Computed values

compound, symmetry, system, functional, remark, result, experiment
GaInAlCo₄Ge, #25, -, r2SCAN meta-GGA, -, net spin moment 0.30 μ_B/atom, -
VMoSe2Te2, P-6m2, -, rVV10, -, lowest optical phonon frequency at Γ (imaginary shown as negative) 21.80 cm^-1, -
ordered InGa₀.₅Al₀.₅Sb₀.₅As₂.₅, #8, -, r2SCAN-L, doubtful, CBM effective mass 0.56 m_0, -
1T-palladium diselenide, -, +1% uniaxial strain along [0001], DFT (PBEsol), without LO-TO splitting, highest phonon wavenumber at q = 0 (without LO–TO splitting) 226 cm^-1, "unstrained PdSe2 (orthorhombic puckered pentagonal layered, Pbca): highest zone-centre phonon = 271.5 cm⁻¹ (300 K, Raman)"
Ca10CuAg, I4/mmm, -, PET-OMat-S (machine-learned potential), -, lowest optical phonon frequency at Γ (imaginary shown as negative) 48.94 cm^-1, -
Ge₃H₁₂GaN, #160, -, HSE06+D3, -, theoretical minimum vertical band gap 5.477 eV, -
L12 Ir₃Hf, -, -, DFT-LDA, without LO-TO splitting, highest phonon wavenumber at q = 0 (without LO–TO splitting) 182 cm^-1, -
orthorhombic-I zirconia, -, -, r2SCAN meta-GGA, -, "relative permittivity ε_r (electronic contribution, averaged over directions) 5.082; long-wavelength index of refraction (isotropic average) 2.254", "ZrO2 (phase not stated): refractive index = 2.13; ZrO2 (tetragonal, P42/nmc): electronic permittivity = 4.9 (orientation average)"